DFT results

magnesium zinc sulfide MgZn4S5 (Imm2) by r2SCAN -> volume per atom 20.2 Å^3/atom
NiAs-type SnCu (P6_3/mmc) by PBE+D3(BJ) -> volume per atom 19.0 Å^3/atom [experiment: volume = 19.33 Å³/atom (diffraction)]
Th2Se3S3 (Pm) by r²SCAN+D3(BJ) -> volume per atom 27.5 Å^3/atom
Na4Ag2SbAs (Amm2) by LDA -> volume per atom 22.5 Å^3/atom
TaW3 intermetallic (Fm-3m) by SevenNet-l3i5 (machine-learned potential) -> volume per atom 16.6 Å^3/atom
AuAg intermetallic (R-3m) by PET-OMAD-S (machine-learned potential) -> volume per atom 16.7 Å^3/atom
body-centered cubic metallic lithium by PBEsol -> volume per atom 20.3 Å^3/atom [experiment: volume = 21.05 Å³/atom (20 K, diffraction)]
ZnLa2P2Te (P-6m2) by PBE -> volume per atom 33.6 Å^3/atom
niobium tungsten silicide NbWSi4 (P-1) by PET-MAD-S 1.6 (machine-learned potential) -> volume per atom 13.9 Å^3/atom
In5GaSb3As3 (Cm) by PBEsol -> volume per atom 30.4 Å^3/atom
Al2Ga6PAs7 (Cm) by PBE -> volume per atom 23.3 Å^3/atom
tungsten titanium sulfide WTiS4 (Imma) by r²SCAN+D3(BJ) -> volume per atom 18.2 Å^3/atom